With PBE0, we obtain for the (11-20) surface of Cd3Hg2S4Se in R3m (8.5 Å film) an ionization energy of 6.71 eV.
Calculations on the (11-20) surface of ordered In0.2Ga0.8As in No. 160 (6.1 Å film) with DFT (PBEsol) yield an ionization energy of 5.00 eV.
With PBE+D3(BJ), we obtain for an ultrathin sheet of 3R-MoS2 (3 layers) (remark: doubtful) an ionization energy of 5.31 eV. Experiment gives MoS2 (2H monolayer, P63/mmc) an ionisation energy of 6.02 eV (monolayer, UPS).
Calculations on an ultrathin sheet of Bi2Te3 in No. 166 (2 layers) with DFT (LDA) yield an ionization energy of 5.17 eV. In experiments on Bi2Te3 (R-3m), the ionisation energy is 5.3 eV (photoemission threshold).
With DFT (LDA), we obtain for the (100) surface of Al2GaAs3 in No. 119 (8.0 Å film) an ionization energy of 5.29 eV.
With vdW-DF-cx, we obtain for an ultrathin sheet of MoWS2Se2 in No. 6 (3 layers) (remark: doubtful) an ionization energy of 5.88 eV.
Calculations on the (010) surface of ordered Ge0.5Si0.5O2 in No. 65 (9.2 Å film) with HSE06@PBE yield an ionization energy of 8.87 eV.
With DFT (PBEsol), we obtain for the (11-20) surface of wurtzite GaP in No. 186 (7.8 Å film) an ionization energy of 5.59 eV. In experiments on GaP (F-43m), the ionisation energy is 6.05 eV.
With DFT (PBE), we obtain for the (11-20) surface of GaAlN2 in P3m1 (9.5 Å film) an ionization energy of 5.80 eV.
With DFT (LDA), we obtain for an ultrathin sheet of PtSnSe4 (under -2% of biaxial strain in its plane) an ionization energy of 5.48 eV.
With hybrid DFT (HSE06), we obtain for the (010) surface of AlGa2NAs2 in No. 44 (7.7 Å film) an ionization energy of 4.88 eV.
With DFT (r2SCAN), we obtain for the (11-20) surface of InAlO3 in No. 161 (5.2 Å film) an ionization energy of 6.61 eV.
Calculations on the (11-20) surface of Pb2STe in P3m1 (4.3 Å film) with HSE06@PBE yield an ionization energy of 5.08 eV.
With DFT (PBE), we obtain for the (10-10) surface of wurtzite HgTe in No. 186 (15.9 Å film) an ionization energy of 4.80 eV. When HgTe (F-43m) is measured, the ionisation energy is 5.5 eV (photoelectric threshold).
Calculations on the (110) surface of orthorhombic tridymite (SiO2) in No. 20 (8.7 Å film) with HSE06@PBE yield an ionization energy of 9.64 eV. In experiments on SiO2 (amorphous), the ionisation energy is 9.4 eV.
Calculations on the (001) surface of CeTh2O6 in No. 71 (17.5 Å film) with DFT (PBEsol) yield an ionization energy of 4.51 eV.